Calculated properties

ScAsS2 (space group #15) by LDA → density of states within about 0.2 eV of the Fermi level 0.214 states/eV per atom
YCuO3 (space group R-3c) by r²SCAN → density of states within about 0.2 eV of the Fermi level 0.224 states/eV per atom
Ti6CuTeSe (space group #174) by r²SCAN → density of states within about 0.2 eV of the Fermi level 0.600 states/eV per atom
TiPd (space group #123) by GGA-PBEsol → density of states within about 0.2 eV of the Fermi level 1.331 states/eV per atom, mean Fermi velocity 3.555 10⁵ m/s
PtAu5 (space group #189) by GGA-PBEsol → density of states within about 0.2 eV of the Fermi level 0.339 states/eV per atom
MnGe (space group #221) by r²SCAN → density of states within about 0.2 eV of the Fermi level 0.778 states/eV per atom, mean Fermi velocity 5.139 10⁵ m/s, spin polarisation near the Fermi level -59.76 %, largest spin moment on one atom 3.920 μB [measured: MnGe (P213): ordered moment 1.81 μB (for Mn, in a model of a helix of constant moment, at 1.8 K, by neutron diffraction, on a powder)]
MoCu3Co2 (space group #187) by GGA-PBEsol → density of states within about 0.2 eV of the Fermi level 0.993 states/eV per atom, spin polarisation near the Fermi level -46.98 %, largest spin moment on one atom 1.647 μB, orbital moment of the most magnetic element 0.075 μB
Nb2Ta5 (space group #166), same cell size and shape as Nb2W5 by GGA-PBEsol → density of states within about 0.2 eV of the Fermi level 1.242 states/eV per atom
CaHgGe (space group P63/mmc) by HSE06 → density of states within about 0.2 eV of the Fermi level 0.073 states/eV per atom
PtNi2Si (space group #119) by MS-PBEl → density of states within about 0.2 eV of the Fermi level 0.691 states/eV per atom, mean Fermi velocity 3.603 10⁵ m/s
Fe2AsBr (space group R3m) by GGA-PBEsol (remark: not the ground state) → density of states within about 0.2 eV of the Fermi level 0.821 states/eV per atom, mean Fermi velocity 1.271 10⁵ m/s, spin polarisation near the Fermi level -61.77 %, largest spin moment on one atom 2.831 μB
Cs2AlF6 (space group P-3m1), at 15 GPa by GGA-PBEsol → density of states within about 0.2 eV of the Fermi level 0.971 states/eV per atom, shear modulus (Hill average) 25.41 GPa, Young's modulus (Hill average) 70.41 GPa, elastic constant C11 130.8 GPa, elastic constant C12 81.79 GPa, elastic constant C13 94.11 GPa
Co3Cu (space group #59) by HSE06 → density of states within about 0.2 eV of the Fermi level 0.223 states/eV per atom, spin polarisation near the Fermi level -0.09 %, largest spin moment on one atom 2.143 μB
FeCl2F6 (space group R-3), at 4.5 GPa by rev-vdW-DF2 → density of states within about 0.2 eV of the Fermi level 0.527 states/eV per atom, spin polarisation near the Fermi level 94.13 %, largest spin moment on one atom 2.170 μB
V2MoSi2 (space group P4/mbm) by M11-L → density of states within about 0.2 eV of the Fermi level 0.729 states/eV per atom
HgS (space group #194) by vdW-DF-cx → density of states within about 0.2 eV of the Fermi level 0.218 states/eV per atom, mean Fermi velocity 3.897 10⁵ m/s, energy relative to the P3221 structure 129.2 meV/atom